Computed values

Calculations on La$_{6}$Ag$_{2}$SiGeS$_{14}$ in P3 with PET-MAD-S 1.6+D3(BJ) (machine-learned potential) yield a volume of 22.6 Å³ per atom.
With GGA-PBE, we obtain for BaPbSn$_{2}$O$_{6}$ in Fm$\bar{3}$m a volume of 14.2 Å³ per atom.
With MACE-MPA-0 (machine-learned potential), we obtain for LiLaTi2O6 in P4/mmm a volume of 11.9 Å³ per atom.
With PBE+D3(BJ), we obtain for TaWTe$_{4}$ in Cm a volume of 24.7 Å³ per atom.
With MACE-MPA-0 (machine-learned potential), we obtain for NiPb$_{3}$P$_{4}$ in I$\bar{4}$2m a volume of 26.1 Å³ per atom.
Calculations on RhCo in P$\bar{6}$m2 with PET-OMat-S (machine-learned potential) yield a volume of 12.7 Å³ per atom.
With GGA-PBEsol, we obtain for In2Ga3P2As3 in Imm2 a volume of 23.7 Å³ per atom.
With Stillinger-Weber (force field), we obtain for Zn$_{5}$S$_{4}$Te in I$\bar{4}$m2 a volume of 21.7 Å³ per atom.
With GGA-PBEsol, we obtain for HfNiGeSi in Pmn2$_{1}$ a volume of 14.8 Å³ per atom.
Calculations on LiMnPO$_{4}$ in I$\bar{4}$ with PET-OMat-S (machine-learned potential) yield a volume of 13.0 Å³ per atom. Experimentally, LiMnPO4 (Pnma) has a volume of 10.81 Å³/atom (diffraction).
Calculations on RuCuAl$_{4}$ in R$\bar{3}$m with SevenNet-l3i5 (machine-learned potential) yield a volume of 16.9 Å³ per atom.
Calculations on cubic AlF$_{3}$ with AM05 yield a volume of 11.8 Å³ per atom. Measurements on AlF3 (R-3c) find a volume of 10.90 Å³/atom (diffraction).
Calculations on LiFeP in P4/nmm with SevenNet-0 (machine-learned potential) yield a volume of 13.6 Å³ per atom.
Calculations on Ba$_{3}$Zr$_{2}$Nb$_{2}$O$_{12}$ in R$\bar{3}$m with SevenNet-l3i5 (machine-learned potential) yield a volume of 15.1 Å³ per atom.
Calculations on HfZrTi2O8 in Cm with MACE-MPA-0+D3(BJ) (machine-learned potential) yield a volume of 13.0 Å³ per atom.
Calculations on FePd$_{2}$Ni$_{4}$ in C2/m with EAM (force field) yield a volume of 12.3 Å³ per atom.